Simulation summary

Task: estimate the r2SCAN meta-GGA result for ScIn2AlGaN5 (Cm).
Answer: cell parameter a 11.03 Å, unit-cell edge length b 3.340 Å, c-axis length 8.267 Å, ρ 5.504 g cm⁻³, average nearest-neighbor distance 1.997 Å and angle β between the conventional lattice vectors a and c 119.0 deg

Task: estimate the DFT (PBEsol) result for EuFCl (P4/nmm).
Answer: cell parameter a 4.010 Å, c-axis length 6.903 Å, ρ 6.176 g cm⁻³, average nearest-neighbor distance 2.646 Å, shortest Cl nearest-neighbour distance 2.996 Å and longest Cl bond length in the first coordination shell 3.458 Å
Experiment gives it a = 4.127 Å (PbFCl type).

Q: What does r2SCAN meta-GGA give for SrCa3SiGe (Pm)?
A: The cell parameter a is 7.900 Å, the unit-cell edge length b is 4.889 Å, the c-axis length is 9.062 Å, the ρ is 2.928 g cm⁻³ and the average nearest-neighbor distance is 3.059 Å.

Q: What does HSE06+D3 give for SiNH6F (R3m) (at 1 GPa)?
A: The cell parameter a is 4.511 Å, the ρ is 1.283 g cm⁻³, the average nearest-neighbor distance is 1.297 Å, the longest H bond length in the first coordination shell is 1.467 Å and the ΔV/V is -5.537 %.

Task: estimate the HSE06 hybrid DFT result for In3Al4P4As3 (R3m) (at 6 GPa).
Answer: cell parameter a 3.954 Å, c-axis length 68.41 Å, ρ 4.309 g cm⁻³, average nearest-neighbor distance 2.401 Å, shortest P nearest-neighbour distance 2.327 Å and longest P bond length in the first coordination shell 2.495 Å

Q: What does r²SCAN+D3(BJ) give for C18H12Br4 (P-1) (at 6 GPa)?
A: The cell parameter a is 6.271 Å, the unit-cell edge length b is 6.821 Å, the c-axis length is 8.509 Å, the ρ is 2.730 g cm⁻³, the average nearest-neighbor distance is 1.228 Å and the shortest C nearest-neighbour distance is 1.075 Å.

Q: What does DFT (PBEsol) give for Al2W3Ni (C2) (at 8 GPa)?
A: The cell parameter a is 4.767 Å, the unit-cell edge length b is 8.141 Å, the c-axis length is 4.672 Å, the ρ is 13.13 g cm⁻³, the average nearest-neighbor distance is 2.637 Å and the ⟨dNN⟩ (Al site, 12-fold coordination) is 2.708 Å.

Task: estimate the r2SCAN meta-GGA result for SnGeSi4 (Cm).
Answer: cell parameter a 13.24 Å, unit-cell edge length b 3.996 Å, c-axis length 5.669 Å, ρ 3.718 g cm⁻³, average nearest-neighbor distance 2.394 Å and angle β between the conventional lattice vectors a and c 115.2 deg

Q: What does r2SCAN meta-GGA give for GaH3 (R-3c) (at 10 GPa)?
A: The cell parameter a is 4.164 Å, the c-axis length is 11.47 Å, the ρ is 4.209 g cm⁻³, the average nearest-neighbor distance is 1.699 Å and the ⟨dNN⟩ (Ga site, 6-fold coordination) is 1.699 Å.

Q: What does HSE06 hybrid DFT give for ScAgV2O7 (C2) (-2.4% uniaxial strain along [100])?
A: The cell parameter a is 7.147 Å, the unit-cell edge length b is 8.747 Å, the c-axis length is 4.984 Å, the ρ is 4.022 g cm⁻³, the average nearest-neighbor distance is 1.786 Å and the shortest Ag nearest-neighbour distance is 2.340 Å.

Task: estimate the r2SCAN meta-GGA result for WRh3 (P63/mmc).
Answer: cell parameter a 5.474 Å, c-axis length 4.347 Å, ρ 14.50 g cm⁻³ and average nearest-neighbor distance 2.686 Å
Experimentally, it has a = 5.453, c = 4.35 Å (ε', D019 Ni3Sn-type).

Q: What does r2SCAN meta-GGA give for Fe6BSi2 (P-62m) (+1.5% biaxial strain in the (0001) plane)?
A: The cell parameter a is 6.246 Å, the c-axis length is 2.887 Å, the ρ is 6.844 g cm⁻³, the average nearest-neighbor distance is 2.265 Å, the shortest Fe nearest-neighbour distance is 2.095 Å and the longest Fe bond length in the first coordination shell is 2.887 Å.

Task: estimate the r2SCAN meta-GGA result for Hg4STe3 (R3m).
Answer: cell parameter a 4.546 Å, c-axis length 44.46 Å, ρ 7.620 g cm⁻³ and average nearest-neighbor distance 2.742 Å

Q: What does r2SCAN meta-GGA give for In3Ga5As8 (R3m) (at 4 GPa)?
A: The cell parameter a is 4.047 Å, the c-axis length is 79.76 Å, the ρ is 5.691 g cm⁻³, the average nearest-neighbor distance is 2.450 Å, the shortest Ga nearest-neighbour distance is 2.403 Å and the longest Ga bond length in the first coordination shell is 2.456 Å.

Q: What does DFT (PBEsol) give for Pu3Pb (P4mm)?
A: The cell parameter a is 4.590 Å, the c-axis length is 4.647 Å, the ρ is 15.93 g cm⁻³ and the average nearest-neighbor distance is 3.225 Å.

Task: estimate the r2SCAN meta-GGA result for LaY3Ag2 (P4/mmm) (+1.2% uniaxial strain along [110]).
Answer: cell parameter a 3.641 Å, c-axis length 12.64 Å, ρ 6.158 g cm⁻³, average nearest-neighbor distance 3.197 Å, shortest Y nearest-neighbour distance 3.099 Å and longest Y bond length in the first coordination shell 3.178 Å

Q: What does r2SCAN meta-GGA give for Ti6ZnSn (P4/mmm) (+1.5% biaxial strain in the (001) plane)?
A: The cell parameter a is 5.866 Å, the c-axis length is 3.998 Å, the ρ is 5.689 g cm⁻³, the average nearest-neighbor distance is 2.858 Å, the shortest Ti nearest-neighbour distance is 2.835 Å and the longest Ti bond length in the first coordination shell is 3.023 Å.

Q: What does r2SCAN meta-GGA give for HfRh5 (Cmmm) (+3% biaxial strain in the (100) plane)?
A: The cell parameter a is 3.746 Å, the unit-cell edge length b is 12.09 Å, the c-axis length is 3.986 Å, the ρ is 12.75 g cm⁻³, the average nearest-neighbor distance is 2.705 Å and the shortest Hf nearest-neighbour distance is 2.735 Å.

Task: estimate the r²SCAN+D3(BJ) result for C20H16Br4FeS8Se8 (P-1) (-0.8% biaxial strain in the (010) plane).
Answer: cell parameter a 6.604 Å, unit-cell edge length b 8.190 Å, c-axis length 32.95 Å, ρ 2.841 g cm⁻³, average nearest-neighbor distance 1.460 Å and shortest Fe nearest-neighbour distance 2.342 Å

Task: estimate the r2SCAN meta-GGA result for Hf3PbO (Cmcm).
Answer: cell parameter a 3.264 Å, unit-cell edge length b 11.61 Å, c-axis length 9.531 Å, ρ 13.95 g cm⁻³, average nearest-neighbor distance 2.404 Å and shortest Hf nearest-neighbour distance 2.210 Å

Q: What does HSE06 hybrid DFT give for MgHg2Zn3Te6 (Pmm2) (at 1 GPa)?
A: The cell parameter a is 4.443 Å, the unit-cell edge length b is 4.448 Å, the c-axis length is 18.90 Å, the ρ is 6.166 g cm⁻³, the average nearest-neighbor distance is 2.700 Å and the shortest Te nearest-neighbour distance is 2.658 Å.

Task: estimate the DFT (PBEsol) result for NpPd2Si2 (I4/mmm) (+3.6% biaxial strain in the (110) plane) (remark: not the ground state).
Answer: cell parameter a 4.020 Å, c-axis length 10.62 Å, ρ 9.821 g cm⁻³, average nearest-neighbor distance 2.545 Å, shortest Si nearest-neighbour distance 2.384 Å and longest Si bond length in the first coordination shell 2.486 Å

Q: What does r2SCAN meta-GGA give for Pb4SnS3Se2 (I4/mmm)?
A: The cell parameter a is 4.269 Å, the c-axis length is 30.13 Å, the ρ is 7.268 g cm⁻³, the average nearest-neighbor distance is 2.961 Å, the shortest Sn nearest-neighbour distance is 2.975 Å and the longest Sn bond length in the first coordination shell is 3.018 Å.

Q: What does DFT (PBEsol) give for Cu2CoCrO4 (P-3m1) (spins parallel)?
A: The cell parameter a is 2.889 Å, the c-axis length is 11.28 Å, the ρ is 6.152 g cm⁻³ and the average nearest-neighbor distance is 1.860 Å.

Q: What does r2SCAN meta-GGA give for Sr2NiAuAl4 (Amm2) (-1% biaxial strain in the (001) plane)?
A: The cell parameter a is 7.240 Å, the unit-cell edge length b is 4.127 Å, the c-axis length is 11.67 Å, the ρ is 5.133 g cm⁻³, the average nearest-neighbor distance is 2.637 Å and the shortest Al nearest-neighbour distance is 2.423 Å.

Q: What does rev-vdW-DF2 give for Pd2TeSe3 (Pc)?
A: The cell parameter a is 6.353 Å, the unit-cell edge length b is 6.305 Å, the c-axis length is 6.365 Å, the ρ is 7.521 g cm⁻³, the average nearest-neighbor distance is 2.570 Å and the angle β between the conventional lattice vectors a and c is 90.54 deg.

Q: What does DFT (PBEsol) give for CuNbO3 (C2/m)?
A: The cell parameter a is 9.541 Å, the unit-cell edge length b is 8.551 Å, the c-axis length is 6.759 Å, the ρ is 4.925 g cm⁻³, the average nearest-neighbor distance is 1.834 Å and the angle β between the conventional lattice vectors a and c is 90.21 deg.
Experiment gives it a = 9.499, b = 8.439, c = 6.768 Å (powder X-ray diffraction, on the paper's own axes).

Q: What does r2SCAN meta-GGA give for MoAs2 (Cmc21) (+1% biaxial strain in the (001) plane)?
A: The cell parameter a is 3.309 Å, the unit-cell edge length b is 11.89 Å, the c-axis length is 5.283 Å, the ρ is 7.857 g cm⁻³, the average nearest-neighbor distance is 2.472 Å and the shortest As nearest-neighbour distance is 2.408 Å.

Q: What does HSE06 hybrid DFT give for Sr2ScNbO6 (I4/m)?
A: The cell parameter a is 5.664 Å, the c-axis length is 8.141 Å, the ρ is 5.202 g cm⁻³ and the average nearest-neighbor distance is 2.115 Å.

Q: What does DFT (PBEsol) give for Sc4GeTe3 (Pm-3m)?
A: The cell parameter a is 5.722 Å, the ρ is 5.631 g cm⁻³ and the average nearest-neighbor distance is 2.861 Å.

Q: What does r2SCAN meta-GGA give for AgCuAu2Sn2 (Immm)?
A: The cell parameter a is 4.033 Å, the unit-cell edge length b is 4.220 Å, the c-axis length is 13.55 Å, the ρ is 11.56 g cm⁻³, the average nearest-neighbor distance is 2.748 Å and the shortest Cu nearest-neighbour distance is 2.735 Å.

Task: estimate the r2SCAN meta-GGA result for Rh2Pt4In7Sn (Pm) (+0.8% uniaxial strain along [100]).
Answer: cell parameter a 7.277 Å, unit-cell edge length b 4.161 Å, c-axis length 9.939 Å, ρ 10.85 g cm⁻³, average nearest-neighbor distance 2.696 Å and shortest Rh nearest-neighbour distance 2.721 Å